Computed values

Cd3SnO (Pm-3m); AM05 (remark: doubtful: it includes the strain energy of another functional's geometry); ΔEf -0.1 eV/atom
monoclinic Pt2S6SeTeV2 (Cm); GGA-PBEsol; ΔEf -0.6 eV/atom
tetragonal Cu4Sn2Sr (I4/mcm); PET-OMat-S (machine-learned potential); ΔEf -0.2 eV/atom
Pb4Zn2Se3Te3 (C2/m); optB88-vdW (remark: doubtful: it includes the strain energy of another functional's geometry); ΔEf -0.4 eV/atom
1T-Se2Ta; RPA@r²SCAN; ΔEf -0.9 eV/atom
orthorhombic InS2Y (Cmme); r²SCAN; ΔEf -1.4 eV/atom
tetragonal CsKO4Os (I-4); MACE-MPA-0 (machine-learned potential); ΔEf -1.5 eV/atom
hexagonal Nb2S8TaZr (P-6m2); rev-vdW-DF2; ΔEf -1.3 eV/atom
monoclinic AgLa4S7 (C2/m); GGA-PBEsol; ΔEf -1.8 eV/atom
orthorhombic BC3V3 (Imm2); PET-OMat-S (machine-learned potential); ΔEf -0.1 eV/atom
monoclinic C10H8BrP3O2 (P2_1/m); rVV10; ΔEf -0.2 eV/atom
NiAg2Sn3 (P3m1); r²SCAN; ΔEf 0.2 eV/atom
hexagonal NiP2W (P6_3/mmc); r²SCAN; ΔEf -0.5 eV/atom
monoclinic AlInS2Te2Zn (C2); GGA-PBEsol; ΔEf -0.6 eV/atom
tetragonal PdRh5Ti2 (I4/mmm); PET-OMAD-S (machine-learned potential); ΔEf -0.6 eV/atom
triclinic C7H7IO4 (P-1); r²SCAN+D4 (remark: doubtful: it includes the strain energy of another functional's geometry); ΔEf -0.5 eV/atom
trigonal Nb3S6Se2V (P3m1); LDA (remark: doubtful: it includes the strain energy of another functional's geometry); ΔEf -1.1 eV/atom
monoclinic Al5InP5Sb (Cm); r²SCAN+D3(BJ) (remark: doubtful: it includes the strain energy of another functional's geometry); ΔEf -0.5 eV/atom
WPt5Pd2 (Fmmm); GGA-PBEsol; ΔEf -0.2 eV/atom
monoclinic Cu2GeSe3 (Cm); vdW-DF3-opt2; ΔEf -0.2 eV/atom; vs lab value: Cu2GeSe3 (Cc): formation enthalpy = -170 kJ/mol (at 298 K, by electromotive force measurements)
Cs6AgAuS2 (P-6m2); HSE06; ΔEf -0.6 eV/atom
monoclinic Ag8Al3Ga3 (Pm), Pm ordering, 42% unlike pairs; BLYP (remark: doubtful: it includes the strain energy of another functional's geometry); ΔEf 0.1 eV/atom
monoclinic AlAs3Ga2 (Cm); HSE06; ΔEf -0.5 eV/atom
hexagonal Ir6TaW (P-6m2); r²SCAN; ΔEf -0.6 eV/atom